EAM (force field) predicts that Pt8NiAu [P4/m] has a Voigt–Reuss–Hill shear modulus of 62.50 GPa, a Hill-averaged Young's modulus of 174.1 GPa, a highest Γ-point phonon frequency of the simulation cell of 188.1 1/cm, an excess enthalpy over a mechanical mixture of I4/m Pt4Au and I4/m Pt4Ni of 4.274 meV per atom, a Poisson's ratio (Hill) of 0.393 and a polycrystalline longitudinal sound velocity of 4.164 km/s.
HSE06 gives BaTiS3 [P4mm] a cell volume per atom of 22.4 A^3/atom. In experiments on BaTiS3 (P63/mmc), the volume is 22.92 Å³/atom (diffraction).